| compound | space group | method | mean atomic volume [Å^3/atom] | measured |
|---|---|---|---|---|
| ZrMo3P4 | P-6m2 | DFT-r2SCAN | 15.4 | - |
| LuRu3Si2 | #191 | DFT-r2SCAN | 15.7 | - |
| Ti2O3F | #58 | r²SCAN+rVV10 | 10.4 | - |
| MgNH | P3m1 | DFT-r2SCAN | 9.3 | MgNH (P6/m): volume 11.87 Å³/atom (300 K, diffraction) |
| Li3B4 | R-3m | r²SCAN+rVV10 | 9.2 | - |
| Li2PdSi | F-43m | DFT-r2SCAN | 12.9 | - |
| Sr2Mg2AgP3 | #194 | DFT-r2SCAN | 23.3 | - |
| Y(OH)2Br | P21/m | rev-vdW-DF2 | 12.7 | - |
| BiHg2BeF7 | P-1 | DFT-HSE06 | 16.5 | - |
| dipotassium peroxide (K2O2) | #12 | r²SCAN+rVV10 | 18.4 | K2O2 (Cmce): volume 19.10 Å³/atom (diffraction) |
| Th2O2Te | I4/mmm | r²SCAN+rVV10 | 20.6 | - |
| KAgNiF6 | F-43m | r²SCAN+U | 13.3 | - |